Computed values

1. B19 TiPd in Pmma: r2SCAN lattice parameter along the a axis 4.503 Å, lattice constant c 4.862 Å; vs experiment: a = 4.56 Å (powder, X-ray diffraction, on the paper's own axes)
2. 2H-tungsten(IV) selenide in P63/mmc: PBEsol lattice parameter along the a axis 3.271 Å, lattice constant c 13.224 Å; vs experiment: a = 3.287, c = 12.983 Å (2H hexagonal, powder, 300 K, synchrotron XRD)
3. Cs2PdSe8 in I41/acd: PBE0 lattice parameter along the a axis 15.251 Å, lattice constant c 13.407 Å
4. zinc-blende ZnSe: RPBE lattice parameter along the a axis 5.808 Å; vs experiment: a = 5.67 Å (zincblende, 300 K)
5. C40 tantalum disilicide: r2SCAN lattice parameter along the a axis 4.778 Å, lattice constant c 6.553 Å; vs experiment: a = 4.77, c = 6.55 Å
6. Mo2N in I41/amd: PBE lattice parameter along the a axis 4.252 Å, lattice constant c 8.037 Å; vs experiment: a = 4.21, c = 8.06 Å (tetragonal)
7. AsCeRh in Pnma: PBEsol lattice parameter along the a axis 7.326 Å, lattice constant b 4.337 Å, lattice constant c 7.260 Å; vs experiment: a = 7.535, b = 4.308, c = 7.365 Å (diffraction, on the paper's own axes)
8. CuFeS2 in I-42d: r2SCAN lattice parameter along the a axis 5.261 Å, lattice constant c 10.391 Å; vs experiment: a = 5.25 Å (chalcopyrite, 298 K)
9. A-type cerous oxide: HSE06+D3 lattice parameter along the a axis 3.839 Å, lattice constant c 5.976 Å; vs experiment: a = 3.889, c = 6.054 Å (hexagonal, precipitate in Ti alloy)
10. tenorite (copper monoxide): HSE06+D3 lattice parameter along the a axis 4.578 Å, lattice constant b 3.471 Å, lattice constant c 5.103 Å, lattice angle β 98.48 °; vs experiment: a = 4.684, b = 3.423, c = 5.129 Å (monoclinic tenorite, 300 K, X-ray diffraction, on the paper's own axes)
11. K2EuSiSe5 in P21/c: r2SCAN lattice parameter along the a axis 11.705 Å, lattice constant b 9.889 Å, lattice constant c 8.915 Å, lattice angle β 91.29 °
12. long-period superstructure ε-Cu3Sn: revPBE lattice parameter along the a axis 5.584 Å, lattice constant b 49.106 Å, lattice constant c 4.366 Å; vs experiment: a = 5.52, b = 47.79, c = 4.333 Å (293 K, diffraction, on the paper's own axes)
13. Al20LaTi2 in Fd-3m: r²SCAN0 lattice parameter along the a axis 14.616 Å; vs experiment: a = 14.771 Å (298 K, diffraction)
14. tungsten tetraboride (WB4) in P63/mmc: AM05 lattice parameter along the a axis 2.930 Å, lattice constant c 10.948 Å
15. orthorhombic silicon(IV) sulfide: r²SCANh lattice parameter along the a axis 5.810 Å, lattice constant b 9.907 Å, lattice constant c 5.539 Å; vs experiment: a = 5.564 Å (structure determination, on the paper's own axes)
16. 1T-TiSe2 in P-3m1: vdW-DF2 lattice parameter along the a axis 3.682 Å, lattice constant c 6.366 Å; vs experiment: a = 3.536, c = 6.021 Å (1T, powder X-ray diffraction)